First-principles data

NbW (P4/mmm) by GGA-PBE → calculated band gap E_g 0.00 eV
BC2N (Pmm2), -2.25% biaxial strain in the (100) plane by TASK → calculated band gap E_g 2.21 eV [lab value: unstrained BC2N (phase not stated): band gap = 2.0 eV]
In5Bi (R-3m) by GGA-PBEsol → calculated band gap E_g 0.00 eV
In2GeSiO7 (Cm), +1.2% biaxial strain in the (001) plane by HSE06@PBE → calculated band gap E_g 4.15 eV
CsCl-type HgMn (Pm-3m) by RPBE → calculated band gap E_g 0.00 eV [lab value: band gap = 0 eV (metallic, no gap)]
Ta6C5 (C2/m), on the lattice of W6C5 by GGA-PBEsol → calculated band gap E_g 0.00 eV
MoSeTe (R3m) by r2SCAN+rVV10 → calculated band gap E_g 0.82 eV
Cu2GaAlO4 (P-3m1) by GGA-PBEsol → calculated band gap E_g 1.36 eV [lab value: CuAl0.5Ga0.5O2 (alloy, R-3m): band gap = 2.84 eV (optical absorption)]
CdZnS2 (P-4m2), on the lattice of CdZnSe2 by PBE0 → calculated band gap E_g 2.85 eV
chalcopyrite CdGeP2 (I-42d) by r2SCAN+rVV10 → calculated band gap E_g 1.28 eV [lab value: band gap = 1.8 eV (chalcopyrite, 298 K)]
t-BaSnF4, +3% uniaxial strain along [110], other dimensions held by PBE+D3(BJ) → calculated band gap E_g 3.51 eV
TiGeSi (Fdd2), +1.5% uniaxial strain along [010] by GGA-PBE → calculated band gap E_g 0.00 eV
In5As4Sb (I-4m2), +0.75% shear strain between [100] and [001] by HSE → calculated band gap E_g 0.29 eV
potassium graphite (KC8) by rVV10 → calculated band gap E_g 0.00 eV [lab value: band gap = 0 eV (a metal, no gap)]
Na4SnO4 (P-1) by GGA-PBEsol → calculated band gap E_g 2.15 eV
GaBi (F-43m), on the lattice of GaSb by HSE → calculated band gap E_g 0.00 eV
PbSi5C6 (Cm) by WC → calculated band gap E_g 0.59 eV
LiMg6InO8 (P4/mmm), on the lattice of LiMg6GaO8 by PBEsol+U → calculated band gap E_g 2.33 eV
AuBiSe2 (P3m1) by PBE+D3(BJ) → calculated band gap E_g 0.00 eV
alpha-NaS (P-62m) by revPBE → calculated band gap E_g 0.93 eV
BC8 Ge, -3% biaxial strain in the (111) plane by rev-vdW-DF2 → calculated band gap E_g 0.00 eV
Mg4S3Te (Cm), at 4 GPa by HSE06@PBE → calculated band gap E_g 2.91 eV
CoRhNiAl3 (P4mm) by GGA-PBEsol → calculated band gap E_g 0.00 eV
CaAl2ZrSe6 (I-42m) by DFT-LDA → calculated band gap E_g 0.00 eV